formula & symmetry & case & functional & remark & result & expt. \\
\hline
HfZrGeSnO8 & I-4 & - & SevenNet-0+D3(BJ) (machine-learned potential) & - & lowest optical-branch frequency at the BZ center (negative for an imaginary mode) 40.20 cm⁻¹ & - \\
Hf2TiC3 & I4/mmm & - & r2SCAN+SOC & - & volume per atom 11.8 Å³ per atom & - \\
PbSnS2 & R-3m, no. 166 & - & PBEsol & - & lattice parameter a 4.116 Å; c-axis lattice parameter 20.17 Å; volumetric mass density 6.563 g/cm³; mean nearest-neighbour distance 2.894 Å & PbSnS2 (teallite, Pnma): density = 6.501 g/cm³ \\
Ba2RuTaO6 & Fm-3m, no. 225 & - & vdW-DF-C09 & - & formation energy -2.95 eV/atom & - \\
w-BN & P63mc & +2.4% biaxial strain in the (0001) plane & revPBE+D3 & - & volume per atom 6.2 Å³ per atom & unstrained BN (F-43m): volume = 5.91 Å³/atom (diffraction) \\
Ir4GeSi3 & R3, no. 146 & - & PBEsol & doubtful & DOS near EF (about ±0.2 eV) 0.097 states/eV per atom & - \\
ScNi5 & P6/mmm, no. 191 & -2.4% uniaxial strain along [0001], other dimensions held & PBE & - & mean nearest-neighbour distance 2.432 Å; shortest Sc–neighbor distance in the first coordination shell 2.740 Å; longest Sc–neighbour distance in the first coordination sphere 3.062 Å & - \\
LiBiZr2O6 & R3 & - & SevenNet-0 (machine-learned potential) & - & shear modulus (VRH average) 43.52 GPa; modulus of elasticity (Hill average) 111.9 GPa; C11 160.7 GPa; C12 64.54 GPa; C13 49.97 GPa; C33 138.0 GPa & - \\
SnSi3 & R3m, no. 160 & - & HSE06@PBE & doubtful: the step to a band edge, which was taken from another method's bands, may not hold here & calculated E_gap 0.65 eV & - \\
Zr2N2S & P-3m1, no. 164 & +2.4% biaxial strain in the (11-20) plane & r2SCAN & - & lowest optical-branch frequency at the BZ center (negative for an imaginary mode) 146.3 cm⁻¹ & - \\
HfZr2TiO8 & Pm, no. 6 & +1.5% biaxial strain in the (001) plane & PBEsol & - & calculated smallest valence-to-conduction band gap at the same k-point 3.426 eV & - \\
YLuO3 & P3m1, no. 156 & P3m1 order with 17% unlike pairs & PBE & - & E − E(P3m1 order, 33% unlike pairs) 0.234 meV atom⁻¹ & - \\
2H-tungsten diselenide & P63/mmc, no. 194 & +2% uniaxial strain along [11-20] & PBE+D3(BJ) & without LO-TO splitting & maximum zone-center phonon frequency (no LO-TO splitting) 303 cm⁻¹ & unstrained WSe2 (P63/mmc): highest zone-centre phonon = 310 cm⁻¹ (resonant Raman scattering) \\
HfPtSe4 & P2/m, no. 10 & - & PBE+D3(BJ) & - & formation energy -0.76 eV/atom & - \\
Sb2Te2Se & - & sheet & PBEsol & - & IP 5.00 eV & - \\
CsMgMnF6 & Imma & - & PBE+U & - & formation energy -3.27 eV/atom & - \\